First-principles data

With DFT-PBEsol, we obtain for Br2HK (I4/mcm) a volume of 26.9 Å³ per atom.
Calculations on FeSi2 (P4/mmm) ((001) biaxial strain, ε = -1.6%) with DFT-HSE06 yield a volume of 11.7 Å³ per atom. Experimentally, unstrained FeSi2 (P4/mmm) has a volume of 12.47 Å³/atom (diffraction).
With MACE-MPA-0 (machine-learned potential), we obtain for CaO6Sr5 (C2/m) (remark: without LO-TO splitting) a highest zone-center phonon of 417 cm⁻¹.
Calculations on AlAsGa2P2 (P-3m1) with DFT (LDA) yield a calculated band gap of 0.00 eV.
Calculations on AuPd4 (C2/m) with DFT-PBEsol (remark: doubtful: it relaxed to a cell whose proportions differ from the given one's by over 8%) yield a bulk modulus of 198 GPa.
With DFT-r2SCAN, we obtain for GaNaSSe (I212121) an electron effective mass of 0.27 electron masses.
Calculations on NaSnAlF6 (P1) with PET-MAD-S 1.6+D3(BJ) (machine-learned potential) (remark: doubtful: it relaxed to a cell whose proportions differ from the given one's by over 8%) yield a volume of 12.9 Å³ per atom.
Calculations on As2In6PSb3 (C2/m) with rev-vdW-DF2 yield a density of states within about 0.4 eV of the Fermi level of 0.478 states/eV per atom.
Calculations on AsIn2N (R3m) with DFT-r2SCAN yield a density of 6.150 g/cm³, a mean distance to the nearest neighbour of 2.297 Å, a lattice constant a of 3.888 Å, a lattice constant c of 19.72 Å and a mean distance from the As site to its 4 nearest neighbours of 2.569 Å.
Calculations on ClHN2Sr4 (R-3m) with DFT-HSE06 yield a bulk modulus of 47 GPa.
Calculations on BiF2S2Sb (Pmn21) with r²SCAN+D3(BJ) yield a volume of 18.7 Å³ per atom.
Calculations on MgCd2Te3 (Cmc21) (-2.25% uniaxial strain along [001], other dimensions held) with DFT-PBEsol yield a lowest optical phonon at the zone centre (negative if imaginary) of 25.91 cm⁻¹, a mean electronic relative permittivity of 7.276 and a long-wavelength refractive index (mean over directions) of 2.697.
Calculations on Cu2O2PbS2Sr (P3m1) with rVV10 yield a lowest optical phonon at the zone centre (negative if imaginary) of 39.80 cm⁻¹.
Calculations on CN3Nb4 (Cmm2) with revTPSS yield a density of states within about 0.2 eV of the Fermi level of 0.407 states/eV per atom.
With PET-MAD-S 1.6 (machine-learned potential), we obtain for Cd2Mg4S3Se3 (P3m1) an elastic constant C44 of 15.92 GPa, a Poisson's ratio (Hill average) of 0.346, a longitudinal speed of sound in a polycrystal of 4.636 km/s, a transverse speed of sound in a polycrystal of 2.249 km/s and an elastic Debye temperature of 256.4 K.
With MACE-MPA-0 (machine-learned potential), we obtain for GeSi7Ti4 (P4mm) a volume of 14.2 Å³ per atom.
Calculations on Si5C3Sn2 (Imm2) with DFT-HSE06 yield a density of states within about 0.4 eV of the Fermi level of 0.196 states/eV per atom.
Calculations on In2O6SiZn (R3) with MACE-MPA-0 (machine-learned potential) yield a formation energy of -1.95 eV per atom.
With r²SCAN+D3(BJ), we obtain for Ba3Bi2Ca3H3Sb (R32) (4 GPa) a calculated smallest direct gap of 0.875 eV.
Calculations on NbO6Pb2Ti (P4/mmm) ((001) biaxial strain, ε = -1%) with r²SCAN+rVV10+SOC yield a density of states within about 0.2 eV of the Fermi level of 0.280 states/eV per atom, an energy relative to the unstrained cell of 3.037 meV/atom and a mean in-plane stress, positive in tension of -4.013 GPa.
Calculations on LiNbO2 (P63/mmc) ((11-20) plane strained biaxially by +2.4%, remaining dimensions unchanged) with WC yield a calculated smallest direct gap of 1.443 eV.
Calculations on Ca2O7Sb2 (C2/m) with DFT-HSE06 yield a calculated smallest direct gap of 4.613 eV.
Calculations on GaNiTi (I4mm) with DFT (LDA) yield a formation energy of -0.49 eV per atom.
Calculations on MnMoTa8 (P-1) (10 GPa) with DFT-HSE06 yield a calculated band gap of 0.00 eV.
With DFT-HSE06, we obtain for Lu3Zr (Pm-3m) a lowest optical phonon at the zone centre (negative if imaginary) of 74.76 cm⁻¹.
Calculations on β-HgI2 (2 GPa) with r²SCAN+D3(BJ) yield a volume of 35.1 Å³ per atom. As measured, HgI2 (Cmc21) at ambient pressure has a volume of 40.75 Å³/atom (diffraction).
Calculations on B6MgTi2 (P6/mmm) (constrained to the MgSc2B6 lattice) with DFT-r2SCAN yield a resistivity from phonons at 300 K (in the basal plane) of 18.68 μΩ cm, a resistivity from phonons at 300 K (along c) of 25.79 μΩ cm, an electron-phonon coupling constant λ of 0.368 and an electrons' mean free path at 300 K of 8.190 nm.
Calculations on NbAuAg (Cmme) with r²SCAN+SOC (remark: doubtful: it includes the strain energy of another functional's geometry) yield a formation energy of -0.13 eV per atom.
Calculations on F2Xe (I4/mmm) (4 GPa) with DSH+SOC yield a calculated smallest direct gap of 5.914 eV.
With DFT-r2SCAN, we obtain for RbCaH2F (P4/mmm) (+0.8% uniaxial strain along [100]) a lowest optical phonon at the zone centre (negative if imaginary) of 68.86 cm⁻¹, a mean electronic relative permittivity of 2.639 and a long-wavelength refractive index (mean over directions) of 1.624.
With DFT-r2SCAN, we obtain for BiIn2Se (R-3m) a volume of 27.9 Å³ per atom.
Calculations on GaO (Immm) with GW (G0W0@HSE06) yield a calculated band gap of 3.98 eV.